DFT results

MoSe₂Te₂Ti [P6̄m2] by r2SCAN+rVV10 → density of states within about 0.2 eV of the Fermi level 0.438 states/eV per atom
ordered W₀.₅Mo₀.₅Se₃ [P4/mmm] by PET-OMAD-S (machine-learned potential) → shear modulus (Hill average) 25.07 GPa, Young's modulus (Hill average) 68.15 GPa, elastic constant C11 176.4 GPa, elastic constant C12 33.14 GPa, elastic constant C13 33.23 GPa, elastic constant C33 173.4 GPa
ordered Ge₀.₂₅Si₀.₇₅ [P6̄m2] by PET-OMAD-S (machine-learned potential) (remark: without LO-TO splitting) → highest zone-center phonon frequency 489 cm⁻¹ [experiment: Ge0.25Si0.75 (diamond-type random alloy, Fd-3m): highest zone-centre phonon = 502 cm⁻¹ (film, 300 K, Raman scattering)]
ordered Sc₀.₂₅Ga₀.₅Al₀.₂₅N [Pm] by DFT (PBEsol) → mean electron effective mass 0.27 electron masses